Computed values

monoclinic Ca2Cr5O10 [#12]; r2SCAN+U (remark: the magnetic order is undecided); largest site-resolved magnetic moment 2.39 Bohr magnetons; magnetic polarization J 0.46 T; abs(P(E_F)) 100 %; lowest energy among non-FM spin configurations, referenced to FM -6 meV per magnetic atom
orthorhombic ZnGeAsP [#24]; r²SCAN; theoretical density 4.79 g/cm3; energy relative to competing phases 7 meV/atom; cohesive energy E_c 3.15 eV atom⁻¹
rhombohedral La4Fe3O12 [#148]; HSE; HSE06 band gap 0.00 eV
tetragonal Li4Ta5Os4Al3 [#121]; GGA-PBE; net spin moment 0.00 μ_B/atom
Mg2NbN3 [Cmc21]; r²SCAN; theoretical density 3.86 g/cm3; energy relative to competing phases 44 meV/atom; cohesive energy E_c 5.23 eV atom⁻¹
orthorhombic TlTaS3 [#62]; r2SCAN+rVV10; G-modulus 9 GPa; elastic modulus 23 GPa
orthorhombic AgAuS [#62]; HSE; theoretical direct band gap 1.74 eV
Pt2In [P63/mmc]; GGA-PBE; theoretical bandgap energy 0.00 eV
monoclinic Hf2TiO6 [#14]; HSE; theoretical bandgap energy 4.69 eV
K2MnWO5 [P4mm]; r2SCAN+U; net spin moment 0.00 μ_B/atom
CsCuO [Cmcm]; GGA-PBE; volume per atom 27.4 Å3/atom [experiment: volume = 25.60 Å³/atom (diffraction)]
cubic thallium manganese trifluoride (TlMnF3) [#221]; r2SCAN+U; theoretical density 6.88 g/cm3; energy relative to competing phases -38 meV/atom [experiment: density = 6.79 g/cm³ (cubic perovskite)]
rhombohedral Na4MnOF4 [#160]; r²SCAN; theoretical density 3.21 g/cm3; energy relative to competing phases 25 meV/atom; cohesive energy E_c 4.11 eV atom⁻¹
Na2ZnCo2O5 [C2/m], compare: mixture; LDA against the same mixture; energy above the competing phase assemblage in the local-density approximation 37 meV/atom
triclinic Na2ThGe2O7 [#2]; r²SCAN; E_form -2.45 eV atom⁻¹
huntite-type yttrium gallium borate; r²SCAN; theoretical density 4.62 g/cm3; energy relative to competing phases 5 meV/atom; cohesive energy E_c 6.17 eV atom⁻¹
triclinic TeOBr2Cl2 [#1]; optB86b-vdW; net spin moment 0.00 μ_B/atom
rhombohedral K2Au3 [#166]; r²SCAN; theoretical bandgap energy 0.00 eV
hexagonal LiGaSn [#186]; r²SCAN; E_form -0.30 eV atom⁻¹
orthorhombic K2PdP2 [#63]; HSE; theoretical direct band gap 1.94 eV
Na2NiAlO4 [P-1]; r2SCANh; band gap calculated with the r2SCANh hybrid functional 1.63 eV; ΔE_g (smallest vertical gap minus band gap, r²SCANh) 0.14 eV
hexagonal RbMgAs [#187]; r2SCAN+rVV10; theoretical bandgap energy 0.96 eV
CsTaF6 [R-3]; GW (G0W0@r2SCAN); theoretical bandgap energy 11.26 eV
FeO(OH) [Pca21]; r2SCAN+rVV10; theoretical bandgap energy 1.44 eV